Simulation summary

We ran DD-r²SCANH on ReLi₂Br₆ (space group R3̄) (remark: not the ground state) and found that its computed energy band gap is 3.53 eV.

When In₂AlPd₉ (space group Immm) (+2.4% equibiaxial strain in (001)) is calculated with HSE06, the computed energy band gap is 0.00 eV.

When ordered Ta₀.₆Nb₀.₄ (space group I4/mmm) is calculated with mBEEF, the computed energy band gap is 0.00 eV.

When YLuO₄ (space group Cm) is calculated with TM, the computed energy band gap is 3.96 eV.

When defect chalcopyrite magnesium gallium selenide (lattice fixed to that of MgAl₂Se₄) is calculated with DD-r²SCANH, the computed energy band gap is 3.41 eV. In experiments on unstrained MgGa2Se4 (defect chalcopyrite-like, tetragonal, I-4), the band gap is 2.96 eV (powder, 300 K, UV-Vis-NIR diffuse reflectance).

When GaRh₂Zr (space group I4/mmm) is calculated with HISS, the computed energy band gap is 0.00 eV.

When PbAgCl₃ (space group Pm) is calculated with PBEsol, the computed energy band gap is 2.45 eV.

When LaH₂Br (space group R3̄m) is calculated with LDA (VWN), the computed energy band gap is 2.03 eV.

We ran optB86b-vdW on rhombohedral lanthanum ferrite (space group R3̄c) (-2% axial strain in the [0001] direction) and found that its computed energy band gap is 0.00 eV.

We ran AM05 on NiRhAs (space group F4̄3m) and found that its computed energy band gap is 0.00 eV.

We ran HSE06 on HgBiOTe (space group C2) and found that its computed energy band gap is 0.49 eV.

We ran r²SCAN+D4 on CdSbAs (space group P3m1) and found that its computed energy band gap is 0.00 eV.

When B₃N₂P (space group I4̄m2) (P = 10 GPa) is calculated with HSE06, the computed energy band gap is 2.31 eV.

We ran PBEsol on orthorhombic barium orthosilicate and found that its computed energy band gap is 4.89 eV.

We ran HISS on Ni₆Ru₃WMo₂ (space group C2/m) (-3.6% biaxial strain parallel to (001), zero out-of-plane strain) and found that its computed energy band gap is 0.00 eV.

We ran HSE06 on TaTi2AlB8 (space group P6/mmm) and found that its computed energy band gap is 0.00 eV.

When In₃Hg₃As₂PSe₃ (space group Cm) (+4.5% biaxial strain parallel to (010), zero out-of-plane strain) is calculated with AM05, the computed energy band gap is 0.00 eV.

When cesium hydrosulfide (space group R3m) is calculated with HSE06, the computed energy band gap is 4.23 eV.

We ran GW (G0W0 from PBEsol) on Al₃GaIn₂Sb₆ (space group P31m) and found that its computed energy band gap is 0.90 eV.

We ran HSE12s on CoCuP (space group F4̄3m) and found that its computed energy band gap is 0.00 eV.

We ran HSE06 on B2NP (space group P-4m2) (at 8 GPa) and found that its computed energy band gap is 1.24 eV.

We ran PBEsol on ZnMgLi₂N₂ (space group R3m) (shear strain of +4.5% between the [112̄0] and [11̄00] directions) and found that its computed energy band gap is 1.32 eV.

We ran DD-RSH-CAM on ZnAgKS₂ (space group P2/c) (lattice fixed to that of KAgCdS₂) and found that its computed energy band gap is 3.81 eV.

We ran HSE06 on WTa₂Si₂ (space group P4/mbm) and found that its computed energy band gap is 0.00 eV.

We ran TM on GaHgBr (space group P3m1) and found that its computed energy band gap is 0.41 eV.

When PtCu2Al (space group P2/m) is calculated with r²SCAN+SOC, the computed energy band gap is 0.00 eV.

We ran MGGAC on Sn4HfS4Se6 (space group P3m1) (on the lattice of Sn4GeS4Se6) and found that its computed energy band gap is 1.40 eV.

We ran HSE06 on AgMgRbTe₂ (space group I4̄m2) (uniaxial strain ∥ [001]: +1%, transverse dimensions constant) and found that its computed energy band gap is 2.30 eV.

We ran M08-HX on indium(I) chloride (space group P6₃/mmc) and found that its computed energy band gap is 4.17 eV.

We ran HSE06 on Hf2VSSe5 (space group P3m1) (remark: doubtful) and found that its computed energy band gap is 0.40 eV.

When In2S3 (space group R-3c) is calculated with DD-r²SCANH, the computed energy band gap is 1.77 eV. Experiment gives In2S3 (I41/amd) a band gap of 2.1 eV.

We ran HSE06 on Ge₅Si (space group P2₁) and found that its computed energy band gap is 1.07 eV.